First-principles data

crystal	symmetry	system	method	remark	atomic volume [Å^3/atom]	experiment
In2B2PBi3	#25	-	PBEsol	-	25.7	-
ordered Cd0.25Zn0.75Te	#156	+1% [0001] uniaxial strain	PBE	-	31.1	-
indium phosphide (InP)	-	-	PBEsol	-	25.3	volume = 25.27 Å³/atom (diffraction)
Hf3Nb2Se8Te2	#156	-	PBE+D3(BJ)	-	23.5	-
Fe3Co2Ni intermetallic	#123	-3.6% isotropic strain within the (001) plane	PET-OMat-S (machine-learned potential)	-	11.5	-
HfSnO4	Cmmm	-	PET-MAD-S 1.6+D3(BJ) (machine-learned potential)	-	12.2	-
SiO2	P3121	-	PBE	-	13.4	volume = 12.57 Å³/atom (diffraction)
ordered Sn0.125Si0.375Ge0.5	#38	-	PBE	-	23.8	-
WReO6	P4/mmm	-	PBE	-	13.9	-
Ga4Al2N3As3	#156	-2% isotropic strain within the (0001) plane	LDA	-	15.5	-
ordered Mg0.2Zn0.8O	#12	+2.25% [001] uniaxial strain	r2SCAN	-	9.7	-
Si2CGe	#8	-2.4% [100] uniaxial strain	PBEsol	-	14.8	-
α′-Ag3In	Pm-3m	-	BLYP	-	20.5	volume = 17.79 Å³/atom (diffraction)
SiGe	P63mc	-	MACE-MPA-0 (machine-learned potential)	-	21.8	-
ordered Si0.5Ge0.4Sn0.1	#160	at p = 1 GPa	LDA	-	21.9	-
ordered Mg0.25Zn0.75O	#25	+0.8% [100] uniaxial strain	PBE	-	12.3	-
wurtzite ZnTe	P63mc	-	r2SCAN	-	28.3	volume = 27.59 Å³/atom (diffraction)
potassium lanthanum hafnium oxide (KLaHf2O6)	#25	-	r2SCAN	-	13.9	-
Zr2GeSiO8	#115	-	AM05	-	24.7	-
ordered SnS1.75Se0.25	#160	-0.75% [1-100] uniaxial strain	PBE	-	24.8	-
LaNi2Zn intermetallic	#194	+1.2% isotropic strain within the (0001) plane	PBEsol	-	15.9	-
molybdenum tungsten oxide (MoW2O9)	#65	-	PBE	-	15.3	-
barium zirconium tin oxide (Ba2ZrSnO6)	#225	-	rigid-ion Morse (force field)	-	14.4	-
GdPt3Si	P4/nmm	-	PBE+U	-	18.9	-
cubic KTaO3	-	-	vdW-DF	-	13.3	volume = 12.69 Å³/atom (298 K, diffraction)
FeCo2Pd intermetallic	#99	+1.2% isotropic strain within the (110) plane	PBE	-	12.5	-
vanadium lead sulfide (VPbS2)	#194	-	PET-MAD-S 1.6 (machine-learned potential)	-	20.2	-
Ga2PSb	P-4m2	-	PBEsol	-	24.0	-
palladium nickel silicide (PdNi3Si4)	#6	-	GFN1-xTB (tight binding)	doubtful: it relaxed to a cell whose proportions differ from the given one's by over 8%	14.4	-
mercury indium sulfide (Hg3In2S6)	#156	+2% [11-20] uniaxial strain	rev-vdW-DF2	-	25.4	-
CsICl2	#166	-	PBEsol	-	34.2	volume = 35.27 Å³/atom (diffraction)
ZrTi7N8	P2/m	-	GFN1-xTB (tight binding)	-	9.2	-